First-principles data

Task: estimate the SevenNet-l3i5 (machine-learned potential) result for Ta2O5 (Cmmm).
Answer: cell volume per atom 14.2 Å³/atom
As measured, Ta2O5 (Pmmm) has a volume of 12.73 Å³/atom (diffraction).

Q: What does PET-OMAD-S (machine-learned potential) give for Hg2SSe (P3m1)?
A: The cell volume per atom is 27.0 Å³/atom.